Q: What does DFT (PBE) give for MnCuRbN2 (P-4m2)?
A: The density is 4.604 g/cm³, the average nearest-neighbor distance is 2.191 Å, the unit-cell parameter a is 3.617 Å, the c is 6.396 Å and the Mn-site bond length averaged over the 4 nearest neighbours is 1.999 Å.

Task: estimate the DFT (PBEsol) result for Ge2Sc2Te5 (P-3m1).
Answer: density 5.847 g/cm³, average nearest-neighbor distance 2.884 Å, unit-cell parameter a 4.120 Å, c 16.87 Å and Sc-site bond length averaged over the 6 nearest neighbours 2.928 Å

Q: What does rev-vdW-DF2 give for MoWSe4 (P-6m2)?
A: The density is 8.019 g/cm³, the average nearest-neighbor distance is 2.543 Å, the unit-cell parameter a is 3.303 Å, the c is 13.06 Å and the Se-site bond length averaged over the 3 nearest neighbours is 2.543 Å.

Task: estimate the rev-vdW-DF2 result for CrSbS3 (P3m1).
Answer: density 3.979 g/cm³, average nearest-neighbor distance 2.414 Å, unit-cell parameter a 3.782 Å, c 9.095 Å and Cr-site bond length averaged over the 4 nearest neighbours 2.289 Å

Task: estimate the DFT (PBEsol) result for Ga4ScBN6 (P3m1).
Answer: density 5.290 g/cm³, average nearest-neighbor distance 1.862 Å, unit-cell parameter a 3.141 Å, c 15.38 Å and Sc-site bond length averaged over the 4 nearest neighbours 2.032 Å

Q: What does DFT (r2SCAN) give for TiWAl6 (C2/m)?
A: The density is 5.409 g/cm³, the average nearest-neighbor distance is 2.680 Å, the unit-cell parameter a is 9.205 Å, the cell parameter along the b axis is 3.777 Å, the c is 7.627 Å and the interaxial angle β in the conventional cell is 114.3 degrees.

Task: estimate the DFT (r2SCAN) result for Ca2SbTaO6 (P4/mmm).
Answer: density 5.724 g/cm³, average nearest-neighbor distance 2.189 Å, unit-cell parameter a 4.111 Å, c 8.221 Å and Ca-site bond length averaged over the 12 nearest neighbours 2.908 Å

Q: What does DFT (PBEsol) give for CuNa3H4O4 (Cm)?
A: The density is 2.703 g/cm³, the average nearest-neighbor distance is 1.411 Å, the unit-cell parameter a is 11.62 Å, the cell parameter along the b axis is 6.552 Å, the c is 3.292 Å and the interaxial angle β in the conventional cell is 100.6 degrees.

Task: estimate the DFT (PBE) result for AlGaYN3 (Cm) (Cm order with 29% unlike pairs).
Answer: density 4.809 g/cm³, average nearest-neighbor distance 1.987 Å, unit-cell parameter a 5.859 Å, cell parameter along the b axis 10.26 Å, c 10.46 Å and interaxial angle β in the conventional cell 90.00 degrees

Q: What does DFT (PBE) give for L12 GaFe3 (Pm-3m) (-2.4% uniaxial strain along [001])?
A: The density is 8.079 g/cm³, the average nearest-neighbor distance is 2.569 Å, the minimum first-shell coordination distance d_min of Ga is 2.569 Å, the longest center-to-vertex distance in the Ga coordination polyhedron is 2.614 Å and the strain averaged over the two transverse directions is 1.124 %.

Task: estimate the DFT (PBE) result for GaInSc2O6 (R32) (R32 order with 100% unlike pairs).
Answer: density 5.182 g/cm³, average nearest-neighbor distance 2.062 Å, unit-cell parameter a 5.337 Å and c 28.88 Å

Task: estimate the PBE+D3(BJ) result for CdSiN2 (P-6m2).
Answer: density 4.862 g/cm³, average nearest-neighbor distance 1.956 Å, unit-cell parameter a 3.388 Å, c 5.790 Å and Cd-site bond length averaged over the 3 nearest neighbours 1.956 Å

Task: estimate the DFT (PBE) result for selenium (Se) (P3_121) (at 4.5 GPa).
Answer: density 5.730 g/cm³, average nearest-neighbor distance 2.456 Å and d_min(Se–any atom) 2.456 Å
When Se (phase not stated) at ambient pressure is measured, the density is 4.82 g/cm³ (one of two values).

Q: What does DFT (PBEsol) give for CuNiBC (Amm2)?
A: The density is 7.239 g/cm³, the average nearest-neighbor distance is 1.823 Å, the unit-cell parameter a is 2.730 Å, the cell parameter along the b axis is 3.376 Å, the c is 7.220 Å and the Ni-site bond length averaged over the 7 nearest neighbours is 2.244 Å.

Task: estimate the DFT (PBEsol) result for cubic perovskite potassium tantalate.
Answer: density 7.006 g/cm³, average nearest-neighbor distance 2.160 Å, unit-cell parameter a 3.990 Å and Ta-site bond length averaged over the 6 nearest neighbours 1.995 Å
In the lab, KTaO3 (Pm-3m) shows a density of 7.012 g/cm³ (cubic perovskite) and a = 3.989 Å (cubic perovskite).

Task: estimate the rev-vdW-DF2 result for Sn3CdO4 (P4mm).
Answer: density 6.128 g/cm³, average nearest-neighbor distance 2.230 Å, unit-cell parameter a 3.920 Å, c 9.392 Å and Cd-site bond length averaged over the 4 nearest neighbours 2.206 Å